Task: estimate the DFT-r2SCAN result for Pb4 S2 Sn1 Te3 (I4mm, No. 107) (+0.8% biaxial strain in the (001) plane).
Answer: cell volume per atom 32 Å3/atom

Q: What does EAM (force field) give for L12 AuCu3 (Pm-3m)?
A: The cell volume per atom is 13 Å3/atom.
Experiment gives it a volume of 13.08 Å³/atom (diffraction).

Task: estimate the MS-PBEl result for S2 Zr1 (Fd-3m, No. 227).
Answer: cell volume per atom 24 Å3/atom

Task: estimate the DFT-PBEsol result for Ge11 Si2 Sn1 (R3m, No. 160).
Answer: cell volume per atom 23 Å3/atom

Task: estimate the HSE06+D3 result for Cl5 H1 Si2 (P21/c, No. 14) (+3.6% uniaxial strain along [001]).
Answer: cell volume per atom 29 Å3/atom

Q: What does rev-vdW-DF2 give for Li1 O2 P1 (P21/m, No. 11)?
A: The cell volume per atom is 12 Å3/atom.

Task: estimate the DFT-r2SCAN result for C2 N5 Nb6 Ti1 (Imm2, No. 44).
Answer: cell volume per atom 11 Å3/atom

Task: estimate the MACE-MPA-0 (machine-learned potential) result for Ag4 Au1 Cu1 Sn4 (Pm, No. 6) (-1% biaxial strain in the (001) plane).
Answer: cell volume per atom 22 Å3/atom